Simulation summary

With LDA, we obtain for monoclinic YSc6AlN8 [Pm] a mass per unit volume of 4.680 g/cm³, an average nearest-neighbor distance ⟨dNN⟩ of 2.166 angstrom, a lattice constant a of 6.291 angstrom, a b of 3.147 angstrom, a cell parameter along the c axis of 8.920 angstrom and a β angle of the conventional unit cell of 90.14 °. Calculations on monoclinic CdAlS2Cl [P2/m] with r²SCAN+D3(BJ) yield a hole effective mass mh* harmonically averaged over directions of 0.850 m_0. Calculations on Pt7Ge2Si2 [P3m1] with r2SCAN yield an atomic volume of 16 Å^3/atom. With PBE+D3(BJ), we obtain for trigonal In4Ga4S3Se5 [P3m1] an enthalpy of formation of -0.6 eV atom⁻¹. With PBE, we obtain for TiWCo4 [F-43m] a magnetic moment of 0.3 Bohr magnetons per atom. Calculations on hexagonal TaHfSe4 [P-6m2] with LDA yield a N(E) within ~0.2 eV of EF of 0.490 states/eV per atom. With r2SCAN, we obtain for InGaP2 [P3m1] a calculated minimum vertical band gap of 0.963 eV. Experimentally, Ga0.5In0.5P (alloy, F-43m) has a band gap of 1.9 eV (298 K, direct, random alloy (disordered Ga/In)). Calculations on trigonal ordered InP0.5As0.5 [P3m1] with GFN1-xTB (tight binding) yield a lowest optical phonon frequency at Γ (imaginary shown as negative) of 21.23 1/cm. With r2SCAN, we obtain for orthorhombic NaScHf2O6 [Pmm2] (on the lattice of NaLuHf2O6) a calculated minimum vertical band gap of 3.964 eV. With rSCAN, we obtain for monoclinic ordered Ge0.125Si0.875 [Pm] (-2.4% uniaxial strain along [001]) a calculated energy gap of 0.2 eV. With PBEsol, we obtain for Cu2FCl [P4/mmm] an enthalpy of formation of -0.5 eV atom⁻¹. With MACE-MPA-0 (machine-learned potential), we obtain for rhombohedral LaLuAl2O6 [R32] (+2.4% biaxial strain in the (0001) plane) an atomic volume of 11 Å^3/atom. With HSE06, we obtain for tetragonal CrTi3ZrN5 [I4mm] (-2.4% biaxial strain in the (001) plane) a largest on-site spin moment of 2.140 μB. Calculations on tetragonal GeSi5 [I-4m2] with AM05 yield a lowest optical phonon frequency at Γ (imaginary shown as negative) of 108.1 1/cm. Calculations on an atomically thin sheet of HfZrSe2Te2 with PBEsol yield a N(E) within ~0.2 eV of EF of 0.227 states/eV per atom. Calculations on AgSb2 [P21/c] with PBEsol yield an atomic volume of 29 Å^3/atom. Calculations on hexagonal WMoSe2Te2 [P-6m2] (-0.75% biaxial strain in the (0001) plane) with PBE+D3(BJ) yield a calculated energy gap of 0.6 eV. Calculations on monoclinic AlCu2InO4 [P2/m] (on the lattice of ScCu2InO4) with PBE yield an electron band mass of 0.52 m_0. Calculations on rhombohedral Mg2LaNi9 [R-3m] (+0.5% biaxial strain in the (0001) plane) with PBEsol yield a N(E) within ~0.4 eV of EF of 1.027 states/eV per atom, a largest on-site spin moment of 0.270 μB, an E(ε) − E(0) of 0.443 meV/atom and an avg. in-plane stress (+ = tension) of 1.331 GPa. With PBE, we obtain for monoclinic ordered Sn0.25Si0.75O2 [C2] a hole effective mass mh* harmonically averaged over directions of 3.458 m_0. With BLYP, we obtain for tetragonal HfZrCN [P4/mmm] a N(E) within ~0.2 eV of EF of 0.251 states/eV per atom and a mean Fermi velocity ⟨vF⟩ of 8.155 10⁵ m/s. With GFN1-xTB (tight binding), we obtain for cubic In4P3N [P-43m] (+0.8% biaxial strain in the (001) plane) an E(ε) − E(0) of 0.775 meV/atom and an avg. in-plane stress (+ = tension) of 0.641 GPa. Calculations on rhombohedral ZrWN2 [R-3m] with AM05 yield a calculated energy gap of 0.0 eV. Calculations on Li2CrTe2 [P-4m2] with HSE03 yield a calculated energy gap of 0.0 eV. Calculations on hexagonal LuCr6Ga6 [P6/mmm] with PBE yield a largest on-site spin moment of 0.000 μB. Calculations on tetragonal Ag5FBr4 [I4/mmm] with GFN1-xTB (tight binding) (remark: doubtful) yield a hole effective mass mh* harmonically averaged over directions of 1.631 m_0. Calculations on monoclinic HfSn3S7Se [Pm] (-1% uniaxial strain along [100]) with optB88-vdW yield a calculated energy gap of 0.0 eV. Calculations on delafossite CuInO2 [R-3m] (-3% uniaxial strain along [0001]) with PBE yield a calculated minimum vertical band gap of 0.722 eV. Calculations on rhombohedral B6P [R-3m] (+2% biaxial strain in the (10-10) plane) with CHGNet 0.3.0 (machine-learned potential) yield an E(ε) − E(0) of 4.158 meV/atom and an avg. in-plane stress (+ = tension) of 3.490 GPa. Calculations on orthorhombic Ti3NbSi2Ge2 [Pmmm] with r2SCAN yield an enthalpy of formation of -0.4 eV atom⁻¹. With PET-OMAD-S (machine-learned potential), we obtain for rhombohedral ordered Mg0.5Cd0.5S [R-3m] (at 12 GPa) an atomic volume of 17 Å^3/atom. With GLLB-SC, we obtain for stishovite (SiO2) [P42/mnm] a calculated energy gap of 8.2 eV. As measured, SiO2 (P42/mnm) has an optical gap of 8.75 eV (single crystal, 290 K, optical absorption threshold).